First-principles data

PET-OMAD-S (machine-learned potential) predicts that BaIn2 (P4/nmm) (uniaxially strained by -1.5% along [110]) (remark: without LO-TO splitting) has a highest zone-center phonon frequency of 127 cm⁻¹.
GGA-PBEsol predicts that LiPdGa2 (Fm-3m) (at p = 5 GPa) has a volume of 13.5 Å³ per atom. When LiPdGa2 (Fm-3m) at ambient pressure is measured, the volume is 13.87 Å³/atom (diffraction).
GGA-PBE gives Ni2Ge (Pnma) (-2.25% biaxial strain in the (001) plane, other dimensions held) a mean distance to the nearest neighbour of 2.358 Å, a shortest distance from Ni to its first shell of neighbours of 2.345 Å and a longest distance from Ni to its first shell of neighbours of 2.749 Å.
GGA-PBEsol predicts that CrVBi2 (P-3m1) (+0.8% (0001) biaxial strain) has a volume of 21.9 Å³ per atom.
GGA-PBEsol gives HfSi3C4 (P3m1) a hole mass (harmonic mean over directions) of 0.378 m_e.
PBE+D3(BJ) gives BiSb3S6 (R3m) (same cell size and shape as BiSb3Se6) a hole mass (harmonic mean over directions) of 0.743 m_e.
PBE+D3(BJ) gives BiI3 (P-31m) a bulk modulus of 11 GPa. As measured, BiI3 (trigonal BiI3-type (hR24), R-3) has a bulk modulus of 11.7 GPa (high-pressure powder XRD).
GGA-PBEsol predicts that Y4Sc2InGaN8 (Cm) (-2.4% (001) biaxial strain) has a lattice constant a of 21.25 Å, a lattice constant b of 3.224 Å, a lattice constant c of 5.825 Å, a density of 6.214 g/cm³, a mean distance to the nearest neighbour of 2.245 Å and a shortest distance from Ga to its first shell of neighbours of 2.171 Å.